First-principles data

At the AM05 level, ordered Sc0.5Al0.5N (#166) shows an incompressibility of 227 GPa. At the PET-OMat-S (machine-learned potential) level, CrHfN4Ti2 (#10) shows an incompressibility of 252 GPa. According to PET-OMat-S (machine-learned potential), wurtzite InN (P63mc) has an incompressibility of 119 GPa. In the lab, it shows a bulk modulus of 140 GPa (wurtzite, 300 K, adiabatic, derived from measured elastic constants). At the DFT-PBEsol level, vacancy-ordered double perovskite Rb2WCl6 (Fm-3m) shows an incompressibility of 14 GPa. At the DFT-r2SCAN level, O3SrZr (#127) shows an incompressibility of 158 GPa. As measured, O3SrZr (Pnma) has a bulk modulus of 157 GPa (powder, quoted from McKnight et al. and Knight and Bull). According to DFT-PBEsol, Ta3Pb (Pm-3n) has an incompressibility of 185 GPa. At the DFT-PBE level, CMg6NZn2 (#123) shows an incompressibility of 65 GPa. At the SevenNet-l3i5 (machine-learned potential) level, Co3Ge2SiZr3 (#174) shows an incompressibility of 160 GPa. At the GFN1-xTB (tight binding) level, Co3RuSi8 (#65) shows an incompressibility of 161 GPa. According to rigid-ion Morse (force field), Sn2GeSiO8 (C2/m) has an incompressibility of 253 GPa. At the MACE-MPA-0 (machine-learned potential) level, GdLaRu4Si4 (#65) shows an incompressibility of 126 GPa. According to MACE-MPA-0 (machine-learned potential), KLaTi2O6 (Fm-3m) (on the lattice of KLaHf2O6) has an incompressibility of 88 GPa. At the DFT-PBEsol level, C4Mo3Ta (#221) shows an incompressibility of 354 GPa. According to DFT-PBEsol, As3GaIn5P3 (#156) has an incompressibility of 62 GPa. According to SevenNet-l3i5 (machine-learned potential), MoO6Re (#129) has an incompressibility of 134 GPa. At the rigid-ion Morse (force field) level, BaCa2O9Ti3 (#65) shows an incompressibility of 172 GPa. According to rVV10, ordered W0.75Mo0.25Se2 (#187) has an incompressibility of 51 GPa. According to PET-MAD-S 1.6 (machine-learned potential), C6Ge5Pb (#156) has an incompressibility of 163 GPa. According to rigid-ion Morse (force field), Ba2SrTi3O9 (Pmm2) (remark: doubtful) has an incompressibility of 165 GPa. At the DFT-PBE level, AlRu (#221) (using the CoAl cell parameters) shows an incompressibility of 383 GPa. According to PET-OMAD-S (machine-learned potential), Mo2NbSi8W (#119) has an incompressibility of 194 GPa. According to CHGNet 0.3.0 (machine-learned potential), hcp Ti has an incompressibility of 82 GPa. In the lab, it shows a bulk modulus of 105.1 GPa (α (hcp)). At the DFT-PBE level, Rb2PtC2 (P-3m1) shows an incompressibility of 36 GPa. According to PET-OMat-S (machine-learned potential), TiRuIrAl (P4mm) has an incompressibility of 213 GPa.